Ca2MnBr6 (space group C2/m), sheet, 2 layers by HSE12s => net magnetization 0.56 μ_B/atom
thortveitite-type O₇Si₂Y₂, copper atom occupying a silicon lattice site, 1 of 6 replaced by MACE-MPA-0 (machine-learned potential) => energy of substitution 9.49 eV
BaNb₂O₆ (space group Pbam, #55), (100) face, 6.1-Å-thick slab by HSE06 => EA 2.78 eV
Ti3Ir2NiIn2Al (space group Amm2) by PET-OMat-S (machine-learned potential) => E_form -0.58 eV per atom
PtSi₂Ti (space group Pmn2₁, #31), (100) face, 8.0-Å-thick slab by HSE06 => WF 4.40 eV
ordered Ir₃Te₇.₇₅Se₀.₂₅ (space group R3, #146) by LDA => mean density of states in a window of roughly ±0.4 eV centred on E_F 0.337 states/eV per atom
Pd2Te3 (space group P-3m1) by HSE06 (remark: doubtful: it includes the strain energy of another functional's geometry) => E_form -0.42 eV per atom
Ca₃CuIn₃Si₂ (space group P31m, #157), neutral oxygen in an interstitial position, supercell size: 27 atoms by LDA => mean density of states in a window of roughly ±0.4 eV centred on E_F 0.305 states/eV per atom
Al₅Co₃Ru₂ (space group P4/mmm, #123), neutral aluminum-on-cobalt antisite (8-fold site), 40-atom simulation cell, with respect to the elemental phases by SevenNet-0 (machine-learned potential) => E_form 0.70 eV
CdSn3Se4 (space group P4/mmm), (110) surface, 11.8 Å film by r²SCAN => mean nearest-neighbor separation 2.721 angstrom, extent of the slab's atomic coordinates along the surface normal 9.229 angstrom, separation of the closest pair of atoms 2.651 angstrom
AlCo₂Zr₂ (space group Immm, #71), (100) face, 4.0-Å-thick slab by HSE06 (remark: doubtful) => mean density of states in a window of roughly ±0.2 eV centred on E_F 0.411 states/eV per atom
Ge₃Hf₅ (space group P6₃/mcm, #193), aluminum atom occupying a germanium lattice site, 1 of 12 replaced by PBEsol => energy of substitution 1.04 eV
Ag₄Ti (space group Immm, #71) by r2SCAN+D3(BJ) => V/N 16.6 Å³ per atom
Pd₃S₂ (space group R32, #155), (101̄1) face, 4.4-Å-thick slab by r²SCAN => mean density of states in a window of roughly ±0.2 eV centred on E_F 0.460 states/eV per atom
Ca2Pd2Au3 (space group C2/m), (001) surface, 6.4 Å film by r²SCAN => surface energy per unit area 1.17 J/m2
6R-CaSi2 (space group R-3m), Na substituting for Ca, 1 in 8 by LAK => mean density of states in a window of roughly ±0.4 eV centred on E_F 0.099 states/eV per atom
SnSr₂Te₃ (space group C2/c, #15) by HSE06 => mass per unit volume 5.155 g/cm^3, mean nearest-neighbor separation 3.194 angstrom, lattice parameter a 14.82 angstrom, b 6.635 angstrom, c 9.347 angstrom, interaxial angle β in the conventional cell 108.4 degrees
Ag₂Cu₃Hg₂Pt (space group Pmmm, #47) by HSE06 (remark: doubtful: it includes the strain energy of another functional's geometry) => mixing enthalpy with respect to Pmmm PtHg₄Cu₃ and Pmmm PtAg₄Cu₃ -28.46 meV atom⁻¹
Ru2Si (space group C2/m), (001) surface, 5.4 Å film by r2SCAN+rVV10 (remark: doubtful: it includes the strain energy of another functional's geometry) => surface energy per unit area 2.97 J/m2
rhombohedral Br₆Cs₄Pb, gallium atom occupying a lead lattice site, 1 of 4 replaced by HSE06 => computed largest energy gap near the Fermi level 2.151 eV, computed E_LUMO − E_HOMO 1.048 eV, net magnetic moment of the simulation cell (spin only) 1 Bohr magnetons, highest spin moment of any atom 0.394 Bohr magnetons; vs experiment: undoped Br6Cs4Pb (R-3c): optical gap 3.9 eV (Pb2+ A-band transition energy)
ordered PtSe₁.₆Te₀.₄ (space group P1̄, #2), sulfur atom occupying a selenium lattice site (site 1 of 4), 1 of 16 replaced by r2SCAN+D3(BJ) => lattice parameter a 3.785 angstrom, b 8.422 angstrom, c 11.11 angstrom, mean distance between the dopant and its 3 nearest neighbours 2.425 angstrom, relative variation of the volume per atom -0.234 %
C₂Nb₄PSi (space group P6̄m2, #187) by r²SCAN => mean density of states in a window of roughly ±0.4 eV centred on E_F 0.314 states/eV per atom
Li2Ta3N5 (space group C2/m), Nb substituting for Ta (site 2 of 3), 8.33% Nb by r2SCAN+SOC => mean density of states in a window of roughly ±0.4 eV centred on E_F 0.141 states/eV per atom
Pd₃Pt₂Zn₂ (space group C2/m, #12), (100) face, 13.1-Å-thick slab by PBEsol => WF 4.87 eV